First-principles data

PBE+D3(BJ) predicts that magnesium silicon nitride (space group P3m1, no. 156) has an E_f of -1.0 eV/atom.
Tersoff (force field) gives GeSi₇ (space group Cm, no. 8) (remark: without LO-TO splitting) a highest-frequency Γ mode without LO–TO splitting of 530 cm^-1.
r2SCAN gives Hg₃Mg₃Se₈Zn₂ (space group Cmm2, no. 35) an elastic Debye temperature θ_D of 201.2 K.
rev-vdW-DF2 predicts that Ge₂PbSnTe₅ (space group P3m1, no. 156) has an average volume per atom of 30 Å3/atom.
PBE+D3(BJ) predicts that zinc metagermanate (space group C2/c, no. 15) (+1.2% uniaxial strain along [001]) has an electron band mass of 0.29 m_0.
HSE06@PBE gives zinc germanium nitride (space group Pna2₁, no. 33) (on the lattice of ZnSiN2) a computed bandgap energy of 3.8 eV. In experiments on unstrained ZnGeN2 (orthorhombic, Pna21), the band gap is 3.3 eV.
PBEsol gives AgLi₂Sn (space group F4̄3m, no. 216) (remark: without LO-TO splitting) a highest-frequency Γ mode without LO–TO splitting of 342 cm^-1.
rigid-ion Morse (force field) gives O₄SiSn (space group Ima2, no. 46) (remark: without LO-TO splitting) a highest-frequency Γ mode without LO–TO splitting of 999 cm^-1.
SevenNet-0 (machine-learned potential) predicts that BaO₂STi (space group Pm, no. 6) (-1.6% uniaxial strain along [010]) has an average volume per atom of 18 Å3/atom.
r2SCAN+rVV10 predicts that I₂PPbY (space group P6̄m2, no. 187) (remark: doubtful) has a m_h* (harmonic average over directions) of 1.247 m_0.
PBE gives SrCaRu2O6 (space group Fm-3m) a unit-cell edge length a of 7.883 Å, a ρ_calc of 5.774 g/cm3 and an average nearest-neighbor distance of 2.134 Å.
PBEsol gives copper dialuminide (space group I4/mmm, no. 139) a lowest q = 0 optical phonon frequency ν_opt (minus sign if imaginary) of 168.4 cm^-1.
PBE+U predicts that F₂FeNbO₂ (space group Imma, no. 74) has a largest atomic spin magnetic moment of 3.770 Bohr magnetons.
PBE predicts that As₃Ga₄P (space group Cm, no. 8) has an average volume per atom of 23 Å3/atom.
MACE-MPA-0 (machine-learned potential) gives NbSe₅Ta (space group I4mm, no. 107) a lowest q = 0 optical phonon frequency ν_opt (minus sign if imaginary) of -56.04 cm^-1.
SCAN gives AlAs₂Ga₂Sb (space group Cm, no. 8) (-2% biaxial strain in the (001) plane) a m_h* (harmonic average over directions) of 0.129 m_0.
SevenNet-0 (machine-learned potential) gives antiperovskite CCo₃Zn an average volume per atom of 10 Å3/atom.
PBEsol gives Hf2ZrTiO8 (space group Pmm2) a unit-cell edge length a of 3.525 Å, a lattice constant b of 3.530 Å, a c lattice constant of 10.27 Å, a ρ_calc of 8.109 g/cm3 and an average nearest-neighbor distance of 2.028 Å.
SevenNet-l3i5 (machine-learned potential) gives BaAl2HfO6 (space group R32) (at 4 GPa) an average volume per atom of 11 Å3/atom.
rSCAN predicts that hexagonal tungsten carbide has a DOS within ~0.2 eV of E_F of 0.130 states/eV per atom.
r2SCAN gives a nanosheet of Se₄SnZr (-2.4% biaxial strain in its plane) a WF of 6.0 eV.
PBEsol predicts that O₆PbSr₂Ti (space group P4/mmm, no. 123) has a ρ_calc of 6.481 g/cm3, an average nearest-neighbor distance of 2.140 Å, a unit-cell edge length a of 4.078 Å, a c lattice constant of 8.109 Å and an avg. NN distance at the Pb site (6 neighbors) of 2.082 Å.
LDA gives 3R graphite (carbon) (started as R-3m (form 2)) an average volume per atom of 9 Å3/atom. In experiments on it, the volume is 8.74 Å³/atom (diffraction).
PBEsol+D3(BJ) predicts that Cs2AgSbCl6 double perovskite (space group Fm-3m) (+2% biaxial strain in the (110) plane) has a computed minimum direct band gap of 2.141 eV.
PBE+D3(BJ) gives MoSSe₃Ti (space group P3m1, no. 156) (-3% biaxial strain in the (0001) plane, other dimensions held) a DOS within ~0.4 eV of E_F of 0.332 states/eV per atom, an energy difference ΔE with respect to the unstrained lattice of 24.14 meV atom⁻¹ and an average in-plane normal stress (+ tensile, − compressive) of -6.511 GPa.
optB88-vdW gives AlAsGaSb (space group P3m1, no. 156) (-1% biaxial strain in the (0001) plane) an average volume per atom of 26 Å3/atom.
PBEsol gives a nanosheet of Bi₄GeSnTe₈ (-1% uniaxial strain in its plane, at right angles to a shortest lattice vector) (remark: doubtful: the gap is so narrow that the bands may be inverted) an electron band mass of 0.09 m_0.
PET-OMAD-S (machine-learned potential) predicts that NbO₆Pb₂Sc (space group Amm2, no. 38) has an average volume per atom of 14 Å3/atom.
PBEsol predicts that Ge₂N₈Si₃Sn (space group Pm, no. 6) (+2% uniaxial strain along [010]) has a computed minimum direct band gap of 2.411 eV.
rev-vdW-DF2 gives Ge₂InTe₅Y (space group P3m1, no. 156) (-3% biaxial strain in the (0001) plane, other dimensions held) an average nearest-neighbor distance of 2.913 Å, a shortest center-to-vertex distance in the Te coordination polyhedron of 2.838 Å and a longest Te–neighbour distance in the first coordination sphere of 3.170 Å.
PET-OMAD-S (machine-learned potential) gives rock salt cadmium telluride a speed of sound (longitudinal, polycrystalline) of 3.220 km/s, a speed of sound (shear waves, polycrystal) of 1.670 km/s and an elastic Debye temperature θ_D of 185.7 K. Experimentally, CdTe (sphalerite, F-43m) has a Debye temperature of 163 K (0 K). Experimentally, CdTe (zincblende, F-43m) has a longitudinal speed of sound of 3.4 km/s (300 K) and a transverse speed of sound of 1.7 km/s (300 K).
bond-order (force field) gives cubic zinc telluride (+1.5% uniaxial strain along [110]) an average volume per atom of 28 Å3/atom. In the lab, unstrained ZnTe (F-43m) shows a volume of 28.22 Å³/atom (diffraction).